Simulation summary

When TiPt8 (I4/mmm) (uniaxial strain ε = -1% along [001]) is calculated with r2SCAN, the near-Fermi-level density of states (DOS, window half-width ≈ 0.2 eV) is 0.889 states/eV per atom, the E(ε) − E(0) is 0.759 meV atom⁻¹ and the uniaxial stress (+ tensile, − compressive) is -1.605 GPa.
When VCrGaC (P-3m1) is calculated with HSE06, the near-Fermi-level density of states (DOS, window half-width ≈ 0.2 eV) is 0.271 states/eV per atom.
When ErLa2O4Cl (P4/mmm) is calculated with PBEsol+U (remark: not the ground state; doubtful: the run may have ended in a false, metastable or unconverged electronic or spin state), the near-Fermi-level density of states (DOS, window half-width ≈ 0.2 eV) is 0.669 states/eV per atom and the degree of spin polarisation around EF is -100 %.
We ran WC on ZrScB4 (P6/mmm) and found that its near-Fermi-level density of states (DOS, window half-width ≈ 0.2 eV) is 0.246 states/eV per atom.
We ran HSE06 on Pd2BiTe (P-6m2) (uniaxial strain ε = -1.2% along [1-100]) and found that its near-Fermi-level density of states (DOS, window half-width ≈ 0.2 eV) is 0.383 states/eV per atom, its average Fermi velocity is 6.618 10⁵ m/s, its E(ε) − E(0) is 0.413 meV atom⁻¹ and its uniaxial stress (+ tensile, − compressive) is -0.597 GPa.
We ran r2SCAN on CuNiAl (P3m1) and found that its near-Fermi-level density of states (DOS, window half-width ≈ 0.2 eV) is 0.633 states/eV per atom, its polycrystalline shear modulus in the Voigt-Reuss-Hill approximation is 63.02 GPa, its Hill-averaged Young's modulus is 165.4 GPa, its second-order elastic constant C11 is 229.1 GPa, its second-order elastic constant C12 is 110.8 GPa and its second-order elastic constant C13 is 89.93 GPa.
When Fe2CoPt3Ni2 (R3m) is calculated with PBEsol, the near-Fermi-level density of states (DOS, window half-width ≈ 0.2 eV) is 1.009 states/eV per atom, the degree of spin polarisation around EF is -54.02 % and the maximum local spin moment is 2.824 μ_B.
When La3RuSn (Pm-3m) (under 1 GPa) is calculated with LDA (VWN), the near-Fermi-level density of states (DOS, window half-width ≈ 0.2 eV) is 0.594 states/eV per atom.
We ran mBEEF on FeCo2Ga (Fm-3m) (+0.8% (001) biaxial strain) and found that its near-Fermi-level density of states (DOS, window half-width ≈ 0.2 eV) is 0.361 states/eV per atom, its average Fermi velocity is 4.998 10⁵ m/s, its degree of spin polarisation around EF is 9.69 %, its maximum local spin moment is 2.871 μ_B, its E(ε) − E(0) is 1.483 meV atom⁻¹ and its average of the two in-plane principal stresses (tension taken as positive) is 2.432 GPa.
When Ta2CoAg (Pmm2) is calculated with optB88-vdW, the near-Fermi-level density of states (DOS, window half-width ≈ 0.2 eV) is 1.065 states/eV per atom, the average Fermi velocity is 2.600 10⁵ m/s, the degree of spin polarisation around EF is -0.88 % and the maximum local spin moment is 0.066 μ_B.
When SnTi2Te3Se3 (P3m1) (cell parameters taken from SnPd2Te3Se3) is calculated with r2SCAN+D3(BJ), the near-Fermi-level density of states (DOS, window half-width ≈ 0.2 eV) is 0.587 states/eV per atom.
When Sr2HfTiSe6 (P4mm) (under 1.5 GPa) is calculated with r2SCAN-L, the near-Fermi-level density of states (DOS, window half-width ≈ 0.2 eV) is 0.151 states/eV per atom.
We ran r2SCAN on Y3Ni2Ag3 (P-62m) (+2% (0001) biaxial strain) (remark: doubtful: the average over energy may be far from the value at the Fermi level itself, and can even change the other way) and found that its near-Fermi-level density of states (DOS, window half-width ≈ 0.2 eV) is 0.718 states/eV per atom.
We ran optB88-vdW on Ge3SSe3Te2 (P3m1) (-1.2% biaxial strain in the (0001) plane) and found that its near-Fermi-level density of states (DOS, window half-width ≈ 0.2 eV) is 0.532 states/eV per atom.
We ran optB88-vdW on Cu2Sb-type MnAlGe (P4/nmm) and found that its near-Fermi-level density of states (DOS, window half-width ≈ 0.2 eV) is 0.549 states/eV per atom, its degree of spin polarisation around EF is -53.31 % and its maximum local spin moment is 1.742 μ_B. Experiment gives MnAlGe (P4/nmm) an ordered moment of 1.4 μB (powder, for Mn, neutron diffraction).
When TaRuCoGa (F-43m) (-1% (111) biaxial strain) is calculated with PBEsol+SOC, the near-Fermi-level density of states (DOS, window half-width ≈ 0.2 eV) is 0.556 states/eV per atom, the maximum local spin moment is 0.760 μ_B and the maximum on-site orbital magnetic moment (absolute value) is 0.036 μ_B.